Formula  Space group  Case  Theory  Remark  Result  experimental value
B2 PtTi  Pm-3m, No. 221  -  PBEsol  without LO-TO splitting  highest-frequency Γ mode without LO–TO splitting 152 cm-1  -
Al5CuMoW  P4/mmm, No. 123  biaxial ε∥ = -0.8%, (001) plane  PBE  doubtful  DOS near EF (about ±0.2 eV) 0.128 states/eV per atom; direction-averaged in-plane stress σip (positive for tension) -2.990 GPa  -
Pb5Sn6Si  P1, No. 1  -  PET-OMat-S (machine-learned potential)  -  volume 37.8 Å3/atom  -
ZrHf3CN3  R3m, No. 160  uniaxially strained by +1% along [0001]  PBE  -  lattice constant a 3.232 Å; cell length c 32.06 Å; mass density 11.69 g cm⁻³; mean NN distance 2.271 Å; shortest Zr–neighbor distance in the first coordination shell 2.307 Å; maximum first-shell bond length around zirconium 2.365 Å  -
W2Ta2Si3Ge  Pmm2  -  PET-OMAD-S (machine-learned potential)  -  volume 15.3 Å3/atom  -
SnTiBa2O6  P4/mmm, No. 123  biaxial ε∥ = +4.5%, (001) plane  PBE  -  volume 14.8 Å3/atom  -
Fe3NdB4  Pm, No. 6  -  MACE-MPA-0 (machine-learned potential)  -  ΔEf -0.22 eV per atom  -
cubic perovskite barium zirconate  -  initialized in Pm-3m symmetry  r²SCAN  without LO-TO splitting  highest-frequency Γ mode without LO–TO splitting 495 cm-1  highest zone-centre phonon = 516 cm⁻¹ (cubic perovskite, single crystal, infrared reflectivity with Kramers-Kronig analysis)
InBPAs  P3m1, No. 156  biaxial ε∥ = +1.6%, (10-10) plane  r²SCAN  -  DOS near EF (about ±0.2 eV) 0.045 states/eV per atom  -
antifluorite K2PtCl6  Fm-3m  -  HSE06@PBE  -  calculated smallest direct gap 3.203 eV  -
ordered Nb0.5Ta0.5Al3  Cmmm, No. 65  -  PBEsol  -  frequency of the lowest Γ-point optical mode (negative values denote imaginary frequencies) 145.8 cm-1  -
Al2Sc5N7  C2/m, No. 12  biaxial ε∥ = -1%, (001) plane  PBEsol  -  maximum first-shell bond length around nitrogen 2.251 Å; ε⊥ (normal to the (001) plane) 0.598 %  -
ordered Cd0.5Zn0.5Te  P3m1, No. 156  -  PBEsol  -  K0 45 GPa  -
wurtzite cadmium sulfide  -  shear strain of +6.75% between the [0001] and [1-100] directions  CHGNet 0.3.0 (machine-learned potential)  -  strain energy Es 2.851 meV per atom; shear stress component 0.501 GPa  -
Ga3AsSb2  I-4m2, No. 119  -  PBEsol  -  volume 26.6 Å3/atom  -
HfTi3Si8  Amm2  -1% biaxial strain in the (100) plane  PBEsol  -  maximum first-shell bond length around silicon 3.100 Å; ε⊥ (normal to the (100) plane) 0.580 %  -
ordered W0.5Mo0.5S2  P-3m1, No. 164  biaxial ε∥ = -2%, (0001) plane  LDA  -  volume 16.3 Å3/atom  -
WMo2ReSe8  Pmm2  +2% biaxial strain in the (010) plane  optB86b-vdW  -  DOS near EF (about ±0.4 eV) 0.246 states/eV per atom  -
SnAlKO4  P31c, No. 159  -  MACE-MPA-0 (machine-learned potential)  without LO-TO splitting  highest-frequency Γ mode without LO–TO splitting 902 cm-1  -
SrBaNb2O6  Fm-3m  -  MACE-MPA-0 (machine-learned potential)  -  ΔEf -2.91 eV per atom  -
NbKS3  R3m, No. 160  -  LDA  -  volume 22.3 Å3/atom  -
CdZnO2  P3m1  +4.5% shear strain between [0001] and [1-100]  PBE  -  strain energy Es 1.792 meV per atom; shear stress component 0.883 GPa  -
Zn2RbBO3H2  R32, No. 155  -  SevenNet-0 (machine-learned potential)  doubtful: it relaxed to a cell whose proportions differ from the given one's by over 8%  volume 17.4 Å3/atom  -
InPd5As  P4/mmm, No. 123  biaxial ε∥ = +3%, (001) plane  PET-MAD-S 1.6 (machine-learned potential)  -  strain energy Es 15.79 meV per atom; direction-averaged in-plane stress σip (positive for tension) 4.785 GPa  -